DFT results

According to an optimally tuned hybrid with spin-orbit coupling, barium copper sulfur fluoride (No. 129) has a calculated bandgap of 3.22 eV. As measured, it has an optical gap of 3.2 eV (at about 300 K).

According to r2SCAN, of the electrons alone, at long wavelengths, Sr7ClF13 (P-6) has a real part of the refractive index of 1.539 and an optical birefringence of 0.001.

At the r2SCAN level, ordered Zr0.5Ti0.5O2 (No. 7) shows a high-frequency dielectric constant of 5.65, a frequency of the lowest Γ-point optical mode of 39 cm⁻¹, a highest zone-centre vibrational frequency including the LO shift of 875 cm⁻¹ and an average frequency ω_avg of the polar lattice vibrations of 70 cm⁻¹.

According to HSE06, on the structure from r2SCAN, of the electrons alone, at long wavelengths, TlC2O2 (No. 12) has a HSE06 birefringence of 0.450 and a n (HSE06) of 2.000.

At the DD-r2SCANH with spin-orbit coupling level, Li4TiCuP3 (No. 44) shows a smallest vertical gap relative to the band gap E_g, both from DD-r2SCANH of 0.35 eV.

At the r2SCAN level, LiMoTc2 (No. 225) shows a total magnetic moment per atom of 0.00 μB per atom.

At the PET-OMat, Reuss's bound at 300 K, on a structure that the potential relaxed and DFT didn't level, TbThW2C3 (No. 8) shows a Reuss-averaged bulk modulus B_R at 300 K (ML potential) of 158.4 GPa.

At the r2SCAN level, Mg4In4Sn (No. 139) shows an α_sol (flat surface) of 14 %, a Q_LSP (−ε′/ε″) at 633 nm of 1.81, a 633 nm reflectivity of 87 % and a daylight transmittance at a film thickness of 10 nm of 15 %.